Computed values

ScAl<sub>3</sub>O<sub>6</sub> (R32, rhombohedral), R32 ordering, 50% unlike pairs
functional: SevenNet-0 (machine-learned potential)
Hill shear modulus: 105.1 GPa
Hill Young's modulus E<sub>H</sub>: 270.9 GPa
highest zone-center phonon frequency of the computed cell: 756.9 cm⁻¹
energy difference ΔE with respect to the R3 ordered configuration: 32.82 meV atom⁻¹
ν<sub>VRH</sub>: 0.289
polycrystalline longitudinal sound velocity: 9.581 km/s

ordered Sn<sub>0.5</sub>Si<sub>2.5</sub>Ge<sub>2</sub>C (Cm, monoclinic)
functional: DFT (r2SCAN)
cell volume per atom: 18.2 A^3/atom

TaNb3Si3Ge (Pm)
functional: DFT (LDA)
density of electronic states g(E) within roughly 0.2 eV on either side of the Fermi level: 0.406 states/eV per atom

Y2InGaO6 (R3), at 8 GPa
functional: DFT (r2SCAN)
unit-cell edge length a: 5.460 Å
lattice parameter c: 14.26 Å
D<sub>calc</sub>: 6.202 g/cm³
avg. NN distance r<sub>NN</sub>: 2.047 Å
minimum distance from O to its nearest neighbors: 1.973 Å
longest O bond length in the first coordination shell: 2.364 Å

ordered Ge<sub>0.5</sub>Si<sub>0.5</sub>O<sub>2</sub> (P6<sub>3</sub>mc, hexagonal)
functional: DFT (PBE)
cell volume per atom: 19.2 A^3/atom

delafossite AgInO2 (R-3m)
functional: DFT (PBEsol)
unit-cell edge length a: 3.279 Å
lattice parameter c: 18.82 Å
D<sub>calc</sub>: 7.241 g/cm³
avg. NN distance r<sub>NN</sub>: 2.091 Å
minimum distance from O to its nearest neighbors: 2.063 Å
longest O bond length in the first coordination shell: 2.177 Å
experiment: a = 3.276, c = 18.875 Å (3-layer polytype, powder X-ray diffraction)

cubic CsPbBr3 (Pm-3m), -0.75% biaxial strain in the (001) plane
functional: DFT (LDA)
D<sub>calc</sub>: 5.036 g/cm³
avg. NN distance r<sub>NN</sub>: 3.115 Å
minimum distance from Cs to its nearest neighbors: 4.061 Å
longest Cs bond length in the first coordination shell: 4.080 Å
lattice strain Δd/d<sub>0</sub> of the (001) planes: 0.174 %
experiment: unstrained CsPbBr3 (orthorhombic, Pnma): density = 4.87 g/cm³ (300 K)

Zn5S3Te2 (C2)
functional: DFT (PBEsol)
calculated minimum direct band gap: 1.477 eV

ordered In<sub>0.5</sub>Al<sub>0.5</sub>Sb (Pmn2<sub>1</sub>, orthorhombic), ε<sub>biax</sub> = +1.5% in the (100) plane
functional: SevenNet-l3i5 (machine-learned potential)
lowest zone-center optical phonon frequency (negative if imaginary): 31.26 cm⁻¹

TiSeTe, sheet, on the lattice of MoSeTe
functional: DFT (PBEsol)
avg. NN distance r<sub>NN</sub>: 2.587 Å
thickness between the outermost atoms: 3.528 Å
average of the 6 shortest interatomic distances from the Ti site: 2.635 Å

ZnSe (P63mc), on the lattice of ZnS
functional: DFT (PBE)
avg. NN distance r<sub>NN</sub>: 2.356 Å
average of the 4 shortest interatomic distances from the Se site: 2.357 Å

InBPSb (R3m)
functional: PBEsol+D3(BJ)
lowest zone-center optical phonon frequency (negative if imaginary): 62.87 cm⁻¹